We ran DFT-PBE on a sheet of CrAsS4 (remark: not the ground state; doubtful: it includes the strain energy of another functional's geometry) and found that its formation energy is -0.28 eV per atom.
When a substitutional Sr impurity at the La site (SrLa) in A-lanthanum oxide (substituted fraction x = 1/12) is calculated with PET-OMat-S+D3(BJ) (machine-learned potential), the substitution energy is 3.16 eV.
We ran DFT-PBEsol on B substituting for C (site 5 of 5) in Sn2Si3C5 (space group P3m1) (1 in 15) and found that its computed widest gap near the Fermi level is 1.151 eV and its computed gap between filled and empty levels is 0.000 eV.
We ran PBE+D3(BJ) on a sheet of NbMoS4 (space group Cm) (2 layers) and found that its work function is 6.01 eV.
We ran DFT-PBEsol on a (100)-oriented B31 nickel monosilicide surface (10.2 Å thick layer) and found that its density of states within about 0.2 eV of the Fermi level is 0.430 states/eV per atom.
When IClF₆ (space group Cm, #8) is calculated with DFT (LDA), the volume is 14.4 Å³ per atom.
When a (110)-oriented TiZrCN surface (space group P4/mmm, #123) (4.5 Å thick layer) is calculated with r2SCAN+rVV10, the density of states within about 0.2 eV of the Fermi level is 0.358 states/eV per atom.
When TaSn₃Se₈ (space group C2/m, #12) is calculated with r2SCAN+D3(BJ) (remark: doubtful), the density of states within about 0.4 eV of the Fermi level is 0.240 states/eV per atom.
When a neutral Be-on-Ge antisite in BeGePAs (space group R3m) (28-atom cell) is calculated with DFT (LDA), the density of states within about 0.4 eV of the Fermi level is 0.190 states/eV per atom.
When N substituting for O (site 5 of 5) in TiSiO4 (space group C2) (12.5% N) is calculated with DFT-PBEsol, the lattice constant a is 5.637 Å, the lattice constant b is 9.693 Å, the lattice constant c is 9.173 Å, the mean distance from the doped site to its 2 nearest neighbours is 1.774 Å and the change in volume per atom is 1.873 %.
When a neutral O vacancy (VO) in double perovskite La₂CrFeO₆ (space group R3̄, #148) (supercell of 30 atoms) is calculated with DFT-PBEsol, the largest shift of a host atom is 0.342 Å.
When a neutral Al vacancy (VAl) in TiRhCu₂Al₈ (space group P422, #89) (vs. pure elements, 24 atoms/cell) is calculated with DFT-PBEsol, the formation energy is 0.12 eV.
When tistarite (titanium(III) oxide) is calculated with DFT (LDA) (remark: doubtful), the density of states within about 0.2 eV of the Fermi level is 0.433 states/eV per atom.
When SrGaAl (space group P6̄m2, #187) is calculated with DFT-PBEsol, the lattice constant a is 4.367 Å and the lattice constant c is 4.721 Å.
We ran PET-OMAD-S (machine-learned potential) on a (100)-oriented marcasite-type ruthenium diantimonide surface (9.0 Å thick layer) and found that its surface energy is 1.74 J/m².
When KAgHN (space group R3m, #160) is calculated with SevenNet-0 (machine-learned potential), the volume is 16.9 Å³ per atom.
We ran DFT-PBEsol on a neutral Mg interstitial in wurtzite MgO (space group P63mc) (36-atom cell) and found that its largest shift of a host atom is 0.412 Å.
When bcc iron is calculated with DFT-PBEsol, the density of states within about 0.4 eV of the Fermi level is 0.934 states/eV per atom, the spin polarisation near the Fermi level is 34.63 % and the largest spin moment on one atom is 2.090 μB. As measured, it has an ordered moment of 2.2 μB (bcc, for Fe, 0 K, neutron diffraction).
We ran DFT-PBEsol on a (100)-oriented ordered Sn₀.₅Ge₀.₅O₂ surface (space group P4̄2₁m, #113) (4.6 Å thick layer) and found that its mean distance to the nearest neighbour is 1.809 Å, its distance between the film's outermost nuclei is 4.492 Å and its shortest distance between two atoms is 1.741 Å.
We ran DFT (LDA) on a (100)-oriented D023 hafnium trialuminide surface (space group I4/mmm, #139) (3.9 Å thick layer) and found that its density of states within about 0.2 eV of the Fermi level is 0.579 states/eV per atom.
We ran DFT-PBEsol on a neutral Ag vacancy (VAg) (site 2 of 2) in Ag₃In₂BiO₆ (space group C2/m, #12) (supercell of 36 atoms) and found that its mean outward shift of the defect site's first shell of neighbours is 0.077 Å and its largest shift of a host atom is 0.149 Å.
We ran DFT (LDA) on Sn2SiGe5 (space group Ima2) and found that its density of states within about 0.4 eV of the Fermi level is 0.098 states/eV per atom.
When Hg5SSe2Te2 (space group R3m) is calculated with DFT-PBE (remark: without LO-TO splitting), the highest zone-center phonon frequency is 229 cm⁻¹.
We ran DFT-r2SCAN on ordered Ba₀.₇₅Sr₀.₂₅ (space group Fm3̄m, #225) and found that its transverse speed of sound in a polycrystal is 1.300 km/s and its elastic Debye temperature is 108.1 K.
When the (11-20) surface of LuAuGe (space group P63mc) (6.7 Å film) is calculated with DFT-PBE, the surface energy is 1.22 J/m².
We ran DFT-PBEsol on a substitutional Sb impurity at the Se site (SbSe) in PbCdSeTe (space group R3m, #160) (substituted fraction x = 1/7) and found that its substitution energy is 1.29 eV.
When a 2D sheet of ordered W₀.₅Mo₀.₅Se₂ (space group Pmma, #51) (2-layer) is calculated with rVV10, the electron affinity is 4.07 eV.
When a (110)-oriented Ni₂ZnGa surface (space group P4/mmm, #123) (10.1 Å thick layer) is calculated with DFT-r2SCAN (remark: doubtful: it includes the strain energy of another functional's geometry), the surface energy is 1.45 J/m².
When orthorhombic nickel germanide (space group Pnma, #62) is calculated with SCAN, the computed band gap is 0.00 eV.
We ran LAK on W₂MoS₆O₃ (space group Cmmm, #65) and found that its density of states within about 0.4 eV of the Fermi level is 0.235 states/eV per atom.
When a sheet of GaSe (space group P-6m2) (4 layers) is calculated with PBE+D3(BJ), the ionization potential is 5.19 eV. In the lab, GaSe (P-6m2) shows an ionisation energy of 5.4 eV (ultraviolet photoemission in ultrahigh vacuum).
When a 2D sheet of GeBiSbTe₄ (space group R3m, #160) (1L nanosheet) is calculated with DFT-HSE06 (remark: doubtful), the ionization potential is 5.50 eV.